Calculated properties

PtS₂, 2D sheet, two monolayers stacked with a 180° twist, sulfur above deeper-lying sulfur by MS2 (remark: doubtful) → electron affinity 4.59 eV
ordered Hf₀.₅Zr₀.₅N in #187 by PBE → density of states within about 0.4 eV of the Fermi energy 0.257 states/eV per atom
Mo₂TeSSe₂ in #160, (1,1) superlattice by PET-MAD-S 1.6+D3(BJ) (machine-learned potential) → volume 21.0 A^3/atom
YLuO₃ in #164, (4,4) superlattice by PBE → volume 13.2 A^3/atom
GaSe, 2D sheet, two monolayers stacked with a 180° twist, selenium above gallium by revPBE+D3(BJ) → bilayer E_bind per unit area 0.462 J m-2
NbSe2, sheet, two layers, turned 180°, Se over Se by LDA → density of states within about 0.2 eV of the Fermi energy 0.878 states/eV per atom, bilayer E_bind per unit area 0.158 J m-2
Fe₂Pt₃PdNi₂ in #25 by EAM (force field) → volume 12.8 A^3/atom
VTaO₄ in #119 by CHGNet 0.3.0 (machine-learned potential) → bulk modulus B 140 GPa
CoNiPtCu₃ in #156, (2,2) superlattice by PBEsol → crystal density 11.71 g/cc, average nearest-neighbor distance 2.491 Å, lattice parameter a 2.583 Å, unit-cell parameter c 24.70 Å, mean bond length at the Ni site for 12-fold coordination 2.524 Å, mean bond length at the Pt site for 12-fold coordination 2.622 Å
cubic perovskite CsCdBr₃ in #221 by PBEsol+D3(BJ) → calculated band-gap energy 0.63 eV; vs experiment: CsCdBr3 (P63/mmc): optical gap = 4.1 eV (experimental value quoted from earlier work)
MoSSe, 2D sheet by HSE06 → calculated band-gap energy 2.16 eV
HfZrCr₂C₂N₂ in #156, (1,1) superlattice by PW91 (remark: not the ground state) → magnetization M 0.41 μ_B/atom